Calculated properties

Compound	Symmetry	Case	Theory	Remark	Electron affinity [eV]	observed
alpha-GeSe	Pnma	sheet, 5 layers	LDA	-	4.20	GeSe (Pnma): electron affinity 4.27 eV (ionisation energy less the band gap)
Hf3SSe5	Cm, #8	nanosheet, 1L	HSE06@PBE	-	4.64	-
HfTiO4	C2/m, #12	(100)-oriented surface, 10.0 Å thin film	GGA-PBEsol	-	4.01	-
Bi2Te2Se	R3m, #160	nanosheet, 1L	r²SCAN	doubtful	4.13	-
Sc2CO	P-6m2, #187	(11-20)-oriented surface, 3.8 Å thin film	GGA-PBE	-	2.51	-
Ga2Al3Sb5	Cm	(010) surface, 6.6 Å film	HSE06@PBE	-	4.48	-
CdSiP2	-	(11-20)-oriented film, around 8 Å in thickness, indices relative to the ordered structure's axes, outermost P exchanged for Sb	HSE	-	4.21	-
BaSrBi4O8	-	nanosheet	GGA-PBE	doubtful	2.00	-
GaAl2P3	Imm2	(010) surface, 5.8 Å film	GGA-PBEsol	-	5.08	-
In2SeS	P63mc	sheet, 1 layer	HSE06@PBE	doubtful	4.31	-
Hg2ZnTe3	-	(010)-oriented film, approximately 13 Å thick, {110} in cubic notation, with selenium replacing the outermost tellurium	RPBE+D3	-	4.27	-
monoclinic InSe	C2/m	sheet, 4 layers	HSE	-	3.88	InSe (layered, R3m): electron affinity 4.45 eV (few layers)
GeS	R3m, #160	nanosheet, 1L	LDA	doubtful	4.26	GeS (Pnma): electron affinity 4.11 eV (photoemission ionisation energy minus band gap)
antifluorite Li2Se	Fm-3m	(111) surface, 6.9 Å film	PBE+D3	-	1.40	-
Ta2O5	Pmmn, #59	(010)-oriented surface, 13.1 Å thin film	revPBE	-	4.10	Ta2O5 (phase not stated): electron affinity 3.3 eV
LiGaS2	I-42d, #122	(110)-oriented surface, 4.0 Å thin film	HSE06@PBE	-	3.04	-